Formula	Space group	experiment	Method	Volume [Å^3/atom]
NaSi2N3	Cmc21	volume = 10.59 Å³/atom (293 K, diffraction)	HSE06+D3	10.3